SnSi₃O₈ in #71, on the lattice of SnGe3O8
functional: HSE
calculated minimum direct band gap: 3.911 eV

Sc₂GaN₃ in #156
functional: r²SCAN-L
calculated minimum direct band gap: 2.525 eV

Sc2CO in R-3m
functional: r²SCAN
calculated minimum direct band gap: 0.762 eV

BaSiP₂O₈ in #12
functional: evGW@r²SCAN
calculated minimum direct band gap: 8.911 eV

Mg₂AgInSe₄ in #121, +0.75% biaxial strain in the (100) plane
functional: GGA-PBEsol
calculated minimum direct band gap: 1.035 eV

BeCd₃S₂Se₂ in #160, -0.5% biaxial strain in the (10-10) plane
functional: r²SCAN
calculated minimum direct band gap: 1.354 eV

LiScRhSb in #216
functional: optB88-vdW
calculated minimum direct band gap: 1.099 eV

CsAlSeS in #40, +0.5% uniaxial strain along [001]
functional: HSE
calculated minimum direct band gap: 3.964 eV

MgZn₃O₄ in #139
functional: LAK
calculated minimum direct band gap: 3.625 eV
experiment: Mg0.25Zn0.75O (alloy, wurtzite, P63mc): band gap 3.8 eV (film, 300 K, optical absorption)

CsGaGeBrCl₅ in #1, on the lattice of RbGaGeBrCl5
functional: HSE12s
calculated minimum direct band gap: 4.248 eV

CsLi2Au3Br6 in C2/m
functional: B1WC
calculated minimum direct band gap: 3.765 eV

Pb₂AlNbO₆ in #25
functional: M05-2X
calculated minimum direct band gap: 5.775 eV